Computed values

1. Na₂ThAs₂ (10-11) in #164, 17.2 Å thick layer: DFT (r2SCAN) surface energy 1.43 J/m²
2. Hf₃Se₄Te₂ in #12, neutral V_Hf center (next to 3 Se and 3 Te), 27 atoms/cell: HISS theoretical widest gap near the Fermi level 1.433 eV, theoretical gap between filled and empty levels 1.433 eV
3. ScInO₃ in #146, neutral V_O center (site 1 of 2), vs. pure elements, 40 atoms/cell: DFT (r2SCAN) defect formation energy 5.41 eV
4. Ti₄AuInC₂ in #187, Al_In center, 1 out of 4: r2SCAN+SOC density of states within about 0.4 eV of the Fermi level 0.550 states/eV per atom
5. Y₈Ag₂Ga, slab cut parallel to the (100) plane, around 8 Å in thickness, indices relative to the ordered structure's axes, outermost Ag exchanged for Cu: DFT-PBEsol mean distance to the nearest neighbour 2.818 Å, height between the outermost atoms 6.182 Å, distance from a replaced site to the nearest atom of the rest of the film 2.600 Å
6. CoGa₂Al₆ (010) in #71, 11.9 Å thick layer: DFT (r2SCAN) theoretical band gap 0.00 eV
7. PdAgSn₂, slab cut parallel to the (11-20) plane, thickness ≈ 10 Å, Bi substituted for the outermost Sn: optB88-vdW density of states within about 0.2 eV of the Fermi level 0.418 states/eV per atom
8. Hf₃S₄Se₂, vanadium substituting for Hf in a sheet, 1 out of 12: r2SCAN+D3(BJ) net spin moment of the cell 1 μB, largest spin moment on one atom 1.080 μB
9. SrAgO₂ (110) in #12, 8.6 Å thick layer: r2SCAN+rVV10 surface energy 1.51 J/m²
10. Nb4NiAs in P4/mcc, neutral As vacancy, 24-atom cell, from the pure elements: r2SCAN+rVV10 defect formation energy 2.14 eV
11. Nb₂IrSi₂ in #12: r2SCAN+SOC density of states within about 0.4 eV of the Fermi level 0.445 states/eV per atom
12. hexagonal InGaO3 in P63/mmc, Y substituting for In, 1 in 6: mBEEF (remark: doubtful: it includes the strain energy of another functional's geometry) substitution energy -5.13 eV
13. Fe₄Ni₃ in #2, neutral V_Ni center (site 2 of 3), 28 atoms/cell: DFT-PBEsol density of states within about 0.4 eV of the Fermi level 1.043 states/eV per atom, spin polarisation near the Fermi level -23.68 %, net spin moment of the cell 46.71 μB, largest spin moment on one atom 2.570 μB
14. YPt₃As (100) in #107, 8.0 Å thick layer: hybrid DFT (HSE06) work function 3.95 eV
15. ScTi4Rh5 in P4/mmm: r2SCAN+SOC density of states within about 0.2 eV of the Fermi level 0.987 states/eV per atom
16. zirconium monogermanide in #62, Al_Ge center, 1 out of 16: DFT (LDA) (remark: doubtful: it includes the strain energy of another functional's geometry) substitution energy 0.47 eV
17. NiGeO₃ (0001) in #148, 4.5 Å thick layer: HISS electron affinity 1.80 eV
18. SrMgO₂ in #152: mBEEF mean electron mass 0.43 electron masses
19. Y₂ScGa₆ in #191: HISS density of states within about 0.2 eV of the Fermi level 0.352 states/eV per atom
20. MoReSn₂S₈ in #187: r2SCAN+rVV10 energy of formation -0.43 eV per atom
21. tin monosulfide (010) in #19, 14.8 Å thick layer: DFT (r2SCAN) theoretical smallest direct gap 1.341 eV [observed: bulk SnS (alpha-SnS, orthorhombic Pnma): smallest direct gap = 1.3 eV (single crystal, 300 K, spectroscopic ellipsometry)]
22. aluminum diboride in #191, Au_Al center, 1 out of 24: GAM density of states within about 0.4 eV of the Fermi level 0.132 states/eV per atom
23. Cd₂Zn₂Se₃Te (11-20) in #160, 4.2 Å thick layer: DFT-PBEsol electron affinity 3.62 eV
24. Nb₂MnSi₂ in #127: r2SCAN+rVV10 (remark: not the ground state; doubtful: it includes the strain energy of another functional's geometry) energy of formation -0.64 eV per atom
25. zirconium dodecaboride (001) in #225, 3.7 Å thick layer: sX-LDA theoretical band gap 0.00 eV [observed: bulk ZrB12 (Fm-3m): band gap = 0 eV (a metal, no gap)]
26. Tl₂S₂Te (110) in #36, 17.8 Å thick layer: DFT (r2SCAN) theoretical smallest direct gap 1.043 eV
27. ScVFe2 in P4/mmm: WC density of states within about 0.2 eV of the Fermi level 0.612 states/eV per atom
28. Na₂AgCl₃ in #12: N12 volume 21.6 Å³ per atom
29. Ba₂IrZnO₆ in #225, F_O center, 1 out of 18: SevenNet-l3i5+D3(BJ) (machine-learned potential) (remark: not the ground state) substitution energy -2.07 eV
30. ScInMnSe₃ in #63: DFT-PBEsol (remark: not the ground state) density of states within about 0.4 eV of the Fermi level 0.318 states/eV per atom, spin polarisation near the Fermi level -31.65 %, largest spin moment on one atom 3.814 μB
31. orthorhombic copper cadmium germanium selenide (110), 10.4 Å thick layer: DFT (r2SCAN) ionization potential 4.96 eV
32. BiGaSe₃ in #11: DFT-PBEsol volume 30.0 Å³ per atom